Calculated properties

Task: estimate the HSE06 with spin-orbit coupling result for MgAl₂GeAs₄ [I4̄2m, No. 121].
Answer: offset of the lowest direct bandgap above the fundamental bandgap (HSE06 hybrid functional with spin–orbit interaction) 0.26 eV and HSE06 band gap reduction due to spin-orbit coupling 0.09 eV

Q: What does r2SCAN give for Pd₂AuIn [P4/mmm, No. 123]?
A: The density is 13.11 g/cc, the energy relative to competing phases is -41 meV atom⁻¹, the E_coh per atom is 3.98 eV atom⁻¹ and the DOS(EF) is 0.18 per eV per atom.

Task: estimate the r2SCAN result for Ge₂Si [I4/mmm, No. 139].
Answer: net spin moment 0.00 μB per atom

Task: estimate the r2SCAN result for ZrGe₂O₆ [P3̄1m, No. 162].
Answer: B0 236 GPa

Task: estimate the r2SCAN+rVV10 result for Ag₂ZnSiSe₄ [I222, No. 23].
Answer: surface energy γ of the (001) face with its energetically favored termination 0.68 J/m²

Task: estimate the r2SCAN+rVV10 result for K₂Zn₇Sn₂As₈ [P4₂/nmc, No. 137].
Answer: Wulff-averaged surface energy 0.39 J/m², dominant facet family's share of the equilibrium crystal shape (ECS) area 63 %, equilibrium morphology flatness 3.52, degree of elongation of the equilibrium particle shape 1, particle sphericity from the Wulff construction 0.70 and formation energy of a 5 nm nanoparticle -0.226 eV atom⁻¹

Task: estimate the r2SCAN result for Li₇Ag₂Ta₁₅O₄₄ [R3, No. 146].
Answer: heat of formation -2.74 eV atom⁻¹

Q: What does HSE06 give for Sc₂TeS₂ [Fddd, No. 70]?
A: The calculated lowest direct bandgap is 0.69 eV and the calculated band gap including spin-orbit coupling is 0.63 eV.

Task: estimate the r2SCAN result for the (1 0 0) face of Y₂ZnTe₄ [Pnma, No. 62].
Answer: surface formation energy 0.48 J/m²

Q: What does r2SCAN give for Ca₂Zr₃O₈ [R3̄m, No. 166]?
A: The density is 4.27 g/cc, the energy relative to competing phases is 73 meV atom⁻¹ and the E_coh per atom is 6.94 eV atom⁻¹.

Q: What does a hybrid's calculation of manganese's light (HSE06 ΔSCF on r2SCAN+U's structure, scaled to measurement) give for fluorapatite (Ca₅(PO₄)₃F)?
A: The luminescence energy of divalent manganese is 2.31 eV.

Task: estimate the r2SCAN+rVV10 result for Ca₃AuAl₃Ge₂ [P6̄2m, No. 189].
Answer: G-modulus 59 GPa and E 140 GPa

Task: estimate the r2SCAN+U result for a neutral O vacancy in Ba7CoV6O21Cl4 [Cmcm] (O-rich).
Answer: formation enthalpy 4.56 eV

Q: What does HSE06 give for Na₂WO₄ [Fd3̄m, No. 227]?
A: The cell volume per atom is 13.7 Å³ per atom.
Measurements on it find a volume of 13.59 Å³/atom (298 K, diffraction).

Q: What does r2SCAN give for the (3 1 1) face of Sc₂WAl₃ [P4₃32, No. 212]?
A: The surface formation energy is 1.59 J/m².

Task: estimate the r2SCAN result for NbO(AsO₄) [P2₁/c, No. 14].
Answer: density 3.91 g/cc, energy relative to competing phases -47 meV atom⁻¹ and E_coh per atom 5.47 eV atom⁻¹

Task: estimate the HSE06 result for InAsTe3 [P21/m].
Answer: calculated lowest direct bandgap 0.48 eV and calculated band gap including spin-orbit coupling 0.09 eV

Task: estimate the LDA result for La₃RuIr₂In₃ [P6̄2m, No. 189].
Answer: B0 112 GPa

Q: What does PBEsol give for La₂Ni₂In [Cmmm, No. 65]?
A: The density is 7.65 g/cc, the energy relative to competing phases is -12 meV atom⁻¹ and the DOS(EF) is 0.71 per eV per atom.

Q: What does r2SCAN+rVV10 give for Cs₄Mg₃F₁₀ [I4/mmm, No. 139]?
A: The calculated band gap Eg is 7.38 eV.

Q: What does r2SCAN+rVV10 give for CsTi24B24O8N8 [P-6m2]?
A: The density is 4.38 g/cc, the energy relative to competing phases is 32 meV atom⁻¹, the E_coh per atom is 6.84 eV atom⁻¹ and the DOS(EF) is 0.17 per eV per atom.

Task: estimate the r2SCANh result for Ag7Ga8MoTe4S12 [P1].
Answer: calculated band gap Eg 0.73 eV

Task: estimate the BEEF-vdW, on RPBE's structures result for the (001) surface of Cs2RuIr3SiAs3 [P1] (slab: large).
Answer: E_ads of CO (BEEF-vdW) -0.46 eV

Task: estimate the r2SCAN+rVV10 result for NiPdBe [P4/nmm, No. 129].
Answer: B0 199 GPa